First-principles data

When C1 Hf6 N5 (C2/m) (+1.6% [100] uniaxial strain) is calculated with PET-OMAD-S (machine-learned potential), the mean atomic volume is 11.6 Å³ per atom.

We ran LDA on 2H-WS$_{2}$ (P6$_{3}$/mmc) (-2.25% [11$\bar{2}$0] uniaxial strain) and found that its m$_{h}$* (harmonic average over directions) is 0.678 m_0, its strain energy is 7.487 meV/atom and its uniaxial stress σ (positive in tension) is -6.206 GPa. Measurements on WS2 (single layer, P63/mmc) find a hole mass of 0.4 m_e (monolayer, film, 110 K, ARPES).

We ran PBE+SOC on As1 Cd1 Cl1 Zn1 (R3m) (remark: doubtful: it includes the strain energy of another functional's geometry) and found that its ΔE$_{f}$ is -0.42 eV per atom.

We ran MACE-MPA-0 (machine-learned potential) on ordered Si$_{0.5}$Ge$_{0.5}$ (R3m) and found that its mean atomic volume is 21.8 Å³ per atom.

We ran HSE06 on rhombohedral BaTiO3 (R3m) (-0.8% biaxial strain in the (10-10) plane) and found that its theoretical band gap is 3.85 eV. As measured, unstrained BaTiO3 (perovskite, P4mm) has a band gap of 3.3 eV (approximate).

We ran PBE on cubic perovskite CsCaCl$_{3}$ (Pm$\bar{3}$m) (remark: without LO-TO splitting) and found that its highest phonon wavenumber at q = 0 (without LO–TO splitting) is 238 1/cm.

We ran r²SCAN on Cd1 F3 Rb1 (Pm$\bar{3}$m) (-0.75% isotropic strain within the (110) plane) and found that its effective mass of electrons is 0.44 m_0.

We ran PBEsol on Al2 Ga1 In3 N6 (P3m1) (-1.2% isotropic strain within the (11$\bar{2}$0) plane) and found that its m$_{h}$* (harmonic average over directions) is 0.353 m_0, its strain energy is 3.614 meV/atom and its mean in-plane normal stress in the tension-positive convention is -3.637 GPa.

We ran r²SCAN on ordered ZnS$_{0.75}$Se$_{0.25}$ (Pm) (uniaxial strain ∥ [001]: +1.5%, transverse dimensions constant) and found that its mean nearest-neighbour distance is 2.356 angstrom, its distance from sulfur to the closest atom in its first coordination shell is 2.332 angstrom and its longest S bond length in the first coordination shell is 2.367 angstrom.

When Mn3O4 (Fd-3m) is calculated with PBEsol, the density of states within about 0.4 eV of the Fermi energy is 0.529 states/eV per atom, the spin polarization near the Fermi level is -87.99 % and the maximum local spin moment is 3.498 μB. In experiments on Mn3O4 (I41/amd), the ordered moment is 4.65 μB (for Mn, the largest, on the Mn²⁺ site, at 4.2 K, by neutron diffraction).

When Nb3 Sb1 (Pm$\bar{3}$n) (-1.6% isotropic strain within the (001) plane) is calculated with PBEsol, the mean atomic volume is 17.6 Å³ per atom. Experiment gives unstrained Nb3 Sb1 (Pm-3n) a volume of 18.24 Å³/atom (diffraction).

When Ag1 Al2 Cd4 Ir1 (R3m) is calculated with PBE, the mean atomic volume is 20.5 Å³ per atom.

We ran GFN1-xTB (tight binding) on Ga4NP3 (R3m) and found that its bulk modulus K is 72 GPa.

We ran HSE06+D3(BJ) on a freestanding sheet of Br2 Cu1 Li1 and found that its theoretical E$_{g}$^dir is 4.060 eV.

When ordered Ga$_{0.6}$Al$_{0.4}$N (I$\bar{4}$m2) is calculated with LDA, the m$_{h}$* (harmonic average over directions) is 0.503 m_0.

We ran PET-MAD-S 1.6 (machine-learned potential) on ferroelectric LiNbO$_{3}$ (R3c) and found that its softest optical mode frequency at q = 0 (negative if unstable) is 158.8 1/cm.

When ordered MgSe$_{0.8}$Te$_{0.2}$ (I$\bar{4}$m2) is calculated with PBE (remark: doubtful: it includes the strain energy of another functional's geometry), the ΔE$_{f}$ is -1.15 eV per atom.

We ran vdW-DF2 on Ni1 Pt1 Si1 (F$\bar{4}$3m) ((110) biaxial strain, ε$_{∥}$ = +3%, ε$_{⊥}$ = 0) and found that its density of states within about 0.2 eV of the Fermi energy is 0.534 states/eV per atom and its average electron speed at the Fermi level is 5.569 10⁵ m/s.

When Co4 Hf1 Mo1 (F$\bar{4}$3m) is calculated with PET-OMat-S (machine-learned potential), the bulk modulus K is 180 GPa.

When α-AuO$_{2}$F$_{6}$ is calculated with optB88-vdW, the density of states within about 0.2 eV of the Fermi energy is 0.912 states/eV per atom.

When orthorhombic GeS (+2% isotropic strain within the (100) plane) is calculated with rev-vdW-DF2, the theoretical E$_{g}$^dir is 1.481 eV. When unstrained GeS (Pnma) is measured, the smallest direct gap is 1.7 eV (single crystal, 20 K, photoreflectance).

When Mo1 Re1 Te4 (C2/m) (-1.2% [010] uniaxial strain) is calculated with optB88-vdW, the density of states within about 0.4 eV of the Fermi energy is 0.379 states/eV per atom.

We ran PBEsol on GaAlP2 (R3m) (-3.6% biaxial strain in the (0001) plane, other dimensions held) and found that its strain energy is 38.58 meV/atom and its mean in-plane normal stress in the tension-positive convention is -8.979 GPa.

We ran LDA on trigonal Se (P3221) (remark: doubtful: it relaxed to a cell whose proportions differ from the given one's by over 8%) and found that its G$_{VRH}$ is 26.23 GPa, its polycrystalline Young's modulus (Hill) is 64.29 GPa, its elastic constant C$_{11}$ is 53.42 GPa, its elastic constant C$_{12}$ is 15.15 GPa and its elastic constant C$_{13}$ is 35.10 GPa. Experimentally, it has a shear modulus of 6.46 GPa (gray), a Young's modulus of 23.4 GPa (hexagonal, isotropic average from single-crystal elastic constants, ultrasonics), a C11 of 18.7 GPa (hexagonal, single crystal, 300 K), a C12 of 7.1 GPa (hexagonal, single crystal, 300 K) and a C13 of 20.2 GPa (at room temperature, on a single crystal).